Simulation summary

- zinc-blende cadmium telluride (F-43m, cubic): r2SCAN+D4 atomic volume 34.8 Å^3/atom [lab value: volume = 34.01 Å³/atom (diffraction)]
- zinc-blende Si0.5Ge0.5 (F-43m, cubic): GFN1-xTB (tight binding) atomic volume 23.1 Å^3/atom
- BaMg2PbSb (Pmm2): PET-OMat-S (machine-learned potential) atomic volume 30.9 Å^3/atom
- Ba2AlNbO6 (barium aluminum niobate) (Pmm2, orthorhombic): DFT-PBE atomic volume 13.1 Å^3/atom
- ordered Cd0.5Zn0.5O (Pm, monoclinic): MACE-MPA-0 (machine-learned potential) atomic volume 11.9 Å^3/atom
- NiTi2 (Fm-3m, cubic): DFT-PBEsol atomic volume 16.0 Å^3/atom [lab value: NiTi2 (Fd-3m): volume = 15.11 Å³/atom (diffraction)]
- ordered Hf0.5Zr0.5S2 (Cmmm, orthorhombic): SevenNet-0 (machine-learned potential) atomic volume 23.3 Å^3/atom
- LaBiOSe2 (P4/nmm, tetragonal): DFT-PBEsol atomic volume 24.5 Å^3/atom
- GaAlInN3 (P3m1): PET-OMat-S+D3(BJ) (machine-learned potential) atomic volume 10.1 Å^3/atom
- ordered MoAs1.5P0.5 (Cm, monoclinic): DFT-PBEsol atomic volume 16.0 Å^3/atom
- ordered ZrMo0.5W0.5O5 (Cm, monoclinic): DFT-PBEsol atomic volume 13.6 Å^3/atom
- MgCdZn6O8 (Cm): DFT-PBEsol atomic volume 12.3 Å^3/atom
- ordered WS1.5Te0.5 (Pmn21, orthorhombic): PBE+D3(BJ) atomic volume 19.2 Å^3/atom
- ZrSn2S6 (C2/m): rev-vdW-DF2 atomic volume 23.0 Å^3/atom
- Li2TaNbS6 (R3): DFT-PBEsol atomic volume 19.0 Å^3/atom
- Be3ZnSTeSe2 (Cm, monoclinic): MACE-MPA-0 (machine-learned potential) atomic volume 19.6 Å^3/atom
- BiSbSTe2 (C2/m): DFT (LDA) atomic volume 29.9 Å^3/atom
- TiVSi4 (Amm2, orthorhombic): MACE-MPA-0 (machine-learned potential) atomic volume 13.5 Å^3/atom
- orthorhombic tridymite (SiO2) (C2221): MACE-MPA-0 (machine-learned potential) atomic volume 15.8 Å^3/atom [lab value: volume = 15.08 Å³/atom (diffraction)]
- In5GaAs2P4 (P1, triclinic): PET-OMat-S (machine-learned potential) atomic volume 26.4 Å^3/atom
- Ru2GaP (P21, monoclinic): PET-MAD-S 1.6 (machine-learned potential) atomic volume 13.8 Å^3/atom
- ScRuP (P-62m, hexagonal): MACE-MPA-0 (machine-learned potential) atomic volume 15.1 Å^3/atom
- Li2AuF5 (Cmcm): DFT-PBE atomic volume 15.6 Å^3/atom
- RhSi (rhodium silicide) (P21/c, monoclinic): DFT-PBE atomic volume 13.4 Å^3/atom [lab value: volume = 13.04 Å³/atom (diffraction)]
- Hf2TaNb2N5 (Imm2, orthorhombic): SevenNet-0 (machine-learned potential) atomic volume 11.3 Å^3/atom
- PtS2 (P-3m1): CHGNet 0.3.0+D3(BJ) (machine-learned potential) atomic volume 17.3 Å^3/atom [lab value: volume = 18.26 Å³/atom (diffraction)]
- TlGaSe2 (thallium gallium diselenide) (I4/mcm, tetragonal): DFT (LDA) atomic volume 24.3 Å^3/atom [lab value: volume = 26.01 Å³/atom (diffraction)]
- Hg3STe2 (P3m1): Stillinger-Weber (force field) atomic volume 30.5 Å^3/atom
- ordered Mg0.2Zn0.8O (I4/mmm, tetragonal): rigid-ion Morse (force field) atomic volume 9.1 Å^3/atom
- PbSnSSe (P3m1, trigonal): DFT-PBEsol atomic volume 26.8 Å^3/atom
- SrCdSnH2 (P3m1, trigonal): DFT-PBEsol atomic volume 18.4 Å^3/atom
- ordered CdTe0.75Se0.25 (P-43m, cubic): DFT-PBE atomic volume 34.7 Å^3/atom